Computed values

LiNi2P2 (I4/mmm) / PBEsol / bulk elastic modulus 134 GPa
Mg2NbO3 (C2/m) / PBEsol / mass density 5.436 g cm⁻³ / mean nearest-neighbour distance 2.095 Å / lattice constant a 5.028 Å / lattice constant b 2.913 Å / unit-cell parameter c 7.906 Å / β angle of the conventional unit cell 90.05 °
ordered LaAuSb0.5P0.5 (P3m1) / revTPSS (remark: doubtful: it includes the strain energy of another functional's geometry) / E_f -0.91 eV atom⁻¹
Pb4SnSe3Te2 (R3m) / r²SCAN+rVV10+SOC (remark: doubtful: the cells may differ in a second way, such as a distortion that only some of them made, so their differences needn't come from the stated change) / calculated bandgap energy 0.19 eV
ZrMnPt (P4/nmm) / MS1 (remark: not the ground state) / mean atomic volume 17.6 A^3/atom
Zn2PbGeP4 (I-4) / PBEsol / mean atomic volume 21.5 A^3/atom
AgCuSb2S4 (I-42m) / SevenNet-l3i5 (machine-learned potential) / E_f -0.09 eV atom⁻¹
AsSb3Se4Te2 (Pm) / PET-OMat-S+D3(BJ) (machine-learned potential) / bulk elastic modulus 35 GPa
GaAl3N3P (Cm) / r²SCAN+SOC / mean atomic volume 12.9 A^3/atom
gamma-Ge3N4, -2% uniaxial strain along [001] / r²SCAN (remark: without LO-TO splitting) / highest-frequency Γ mode without LO–TO splitting 864 cm-1; vs experimental value: unstrained Ge3N4 (Fd-3m): highest zone-centre phonon 856 cm⁻¹ (powder, Raman spectroscopy)
BeGeN2 (I-42d) / PBEsol (remark: without LO-TO splitting) / highest-frequency Γ mode without LO–TO splitting 762 cm-1
LaMn2O6 (P-31m) / PBEsol / mean atomic volume 11.9 A^3/atom